DFT results

| compound | space group | method | result | experiment |
|---|---|---|---|---|
| AlB2-type LuB2 | P6/mmm, no. 191 | r2SCANh | lattice constant a 3.233 Å; lattice constant c 3.693 Å | a = 3.246, c = 3.704 Å (hexagonal) |
| full-Heusler Ru2TiGe | - | DFT (r2SCAN) | lattice constant a 6.039 Å | a = 6.034 Å (polycrystal, 300 K, powder X-ray diffraction) |
| Ba2ZnWO6 | Fm-3m, no. 225 | DFT (r2SCAN) | lattice constant a 8.146 Å | a = 8.122 Å (experimental value quoted from Iwakura et al.) |
| otavite (CdCO3) | R-3c, no. 167 | hybrid DFT (HSE06) | lattice constant a 4.940 Å; lattice constant c 16.501 Å | a = 4.923, c = 16.287 Å (calcite type) |
| ilmenite NiTiO3 | R-3, no. 148 | r2SCAN+D3 | lattice constant a 5.013 Å; lattice constant c 13.674 Å | a = 5.05, c = 13.85 Å (E2_2) |
| hemimorphite (Zn4Si2O7(OH)2·H2O) | - | rVV10 | lattice constant a 8.489 Å; lattice constant b 10.868 Å; lattice constant c 5.146 Å | a = 8.366, b = 10.714, c = 5.113 Å (70 K, diffraction, on the paper's own axes) |
| ZrGeO4 | I41/a, no. 88 | r2SCAN+rVV10 | lattice constant a 4.864 Å; lattice constant c 10.557 Å | a = 4.87, c = 10.57 Å (scheelite type) |
| chalcopyrite ZnSnAs2 | - | revPBE+D3 | lattice constant a 5.827 Å; lattice constant c 11.694 Å | a = 5.851, c = 11.703 Å (experimental value quoted from earlier work) |
| Hf5Sn3 | P63/mcm, no. 193 | hybrid DFT (HSE06) | lattice constant a 8.411 Å; lattice constant c 5.709 Å | a = 8.366, c = 5.708 Å (powder X-ray diffraction) |
| ZrCl4 | P2/c | DFT (r2SCAN) | lattice constant a 6.505 Å; lattice constant b 7.602 Å; lattice constant c 6.286 Å; cell angle β 108.31 degrees | a = 6.361, b = 7.407, c = 6.256 Å (X-ray diffraction, on the paper's own axes) |
| ferberite (FeWO4) | P2/c, no. 13 | PBE0 | lattice constant a 4.752 Å; lattice constant b 5.724 Å; lattice constant c 4.966 Å; cell angle β 89.76 degrees | a = 4.742, b = 5.716, c = 4.971 Å (single crystal, 300 K, single-crystal XRD, on the paper's own axes) |
| Ba5Ta4O15 | P-3m1, no. 164 | r2SCAN+rVV10 | lattice constant a 5.780 Å; lattice constant c 11.781 Å | a = 5.79, c = 11.802 Å (powder XRD) |
| CsCeCdSe3 | Cmcm, no. 63 | SCAN | lattice constant a 4.402 Å; lattice constant b 16.044 Å; lattice constant c 11.443 Å | a = 4.388, b = 15.758, c = 11.424 Å (153 K, diffraction, on the paper's own axes) |
| Sn2P2Se6 | P21/c | r2SCAN+rVV10 | lattice constant a 6.852 Å; lattice constant b 7.673 Å; lattice constant c 11.909 Å; cell angle β 124.36 degrees | a = 6.808, b = 7.682, c = 11.667 Å (single crystal, 293 K, single-crystal X-ray diffraction, on the paper's own axes) |
| gamma TiAl | - | DFT (LDA) | lattice constant a 2.766 Å; lattice constant c 4.001 Å | TiAl (tetragonal P4/mmm): a = 2.831, c = 4.067 Å (phase in multiphase Ta-doped Ti-Al alloy, XRD Rietveld refinement) |
| SnGeS3 | P21/c | PBE+D3 | lattice constant a 7.184 Å; lattice constant b 10.019 Å; lattice constant c 6.871 Å; cell angle β 105.17 degrees | b = 10.22, c = 6.873 Å (on the paper's own axes) |